DFT results

| Formula | Symmetry | Case | Functional | Remark | Result | measured |
|---|---|---|---|---|---|---|
| NiMg$_2$O$_3$ | P$\bar{3}$m1, no. 164 | (11$\bar{2}$0)-oriented surface, 8.9 Å thick film | PBEsol+U | - | largest local magnetic moment (spin contribution) 1.769 Bohr magnetons | - |
| Sr$_2$O$_5$I | C2, no. 5 | - | r²SCAN | - | DOS within ~0.2 eV of E$_F$ 0.439 states/eV per atom | - |
| Ga$_2$In$_3$P$_2$Sb$_3$ | C2, no. 5 | $\mathrm{Si_{Ga}}$, on 1 of 6 sublattice sites | r2SCAN+rVV10 | doubtful | substitutional energy 1.5 eV | - |
| RhNbBaAs$_2$ | I$\bar{4}$m2, no. 119 | (100)-oriented surface, 8.2 Å thick film | GGA-PBEsol | - | work function 3.8 eV | - |
| MgPd14In | P4/mmm | neutral Pd vacancy (site 3 of 5), 32-atom cell | HISS | - | DOS within ~0.4 eV of E$_F$ 0.687 states/eV per atom | - |
| ZnFe | P4/mmm, no. 123 | (101)-oriented surface, 10.5 Å thick film | HISS | doubtful: it includes the strain energy of another functional's geometry | surface energy per unit area 1.4 J/m2 | - |
| Rh$_6$MgSi$_4$ | P$\bar{6}$m2, no. 187 | $\mathrm{Vac_{Si}}^{0}$ (9-fold site), vs. pure elements, 33 atoms/cell | GGA-PBEsol | - | formation energy E$_f$ 5.1 eV | - |
| Ga$_4$PAsSb$_2$ | Amm2, no. 38 | $\mathrm{Vac_{Ga}}^{0}$ (next to 1 As, 1 P and 2 Sb), calculated in a cell of 32 atoms | r²SCAN | - | average outward displacement of the defect's nearest neighbors -0.211 Å; largest displacement of a host atom 0.365 Å | - |
| AlZn | P4/mmm, no. 123 | $\mathrm{Cu_{Zn}}$, on 1 of 16 sublattice sites | r2SCAN+SOC | - | DOS within ~0.4 eV of E$_F$ 0.294 states/eV per atom | - |
| IrTa | Pmma, no. 51 | $\mathrm{Nb_{Ir}}$ (site 1 of 2), on 1 of 12 sublattice sites | r²SCAN | - | unit-cell parameter a 13.77 Å; length of lattice vector b 2.921 Å; c 4.795 Å; average bond length at the dopant site (12 nearest neighbors) 2.885 Å; volumetric strain based on volume per atom 1.371 % | - |
| GaCuNiLa | R3m, no. 160 | (11$\bar{2}$0)-oriented surface, 4.2 Å thick film | HSE12s | - | DOS within ~0.2 eV of E$_F$ 0.818 states/eV per atom | - |
| La2ScIr4Sb3 | C222 | Pd substituting for Ir (site 1 of 3), 1 in 12 | r²SCAN | - | unit-cell parameter a 6.180 Å; length of lattice vector b 6.244 Å; c 11.24 Å; average bond length at the dopant site (4 nearest neighbors) 2.632 Å; volumetric strain based on volume per atom 0.780 % | - |
| MnGaB | Cmmm | - | HSEsol | - | calculated energy gap 0.0 eV | - |
| CdV$_2$Cl$_6$ | C2/m, no. 12 | - | r2SCAN+rVV10 | not the ground state; doubtful | reciprocal of the direction-averaged inverse hole effective mass 5.380 m_e | - |
| Cr$_2$Te$_2$BrI | Pmm2, no. 25 | - | LDA | - | magnetic moment 1.0 μB/atom | - |
| Ca$_3$SiO | Imma, no. 74 | - | HSE | - | calculated widest DOS gap near the Fermi level E$_F$ 0.577 eV; calculated energy of the lowest unoccupied state relative to the highest occupied state 0.577 eV | band gap = 0.87 eV (powder, diffuse reflectance) |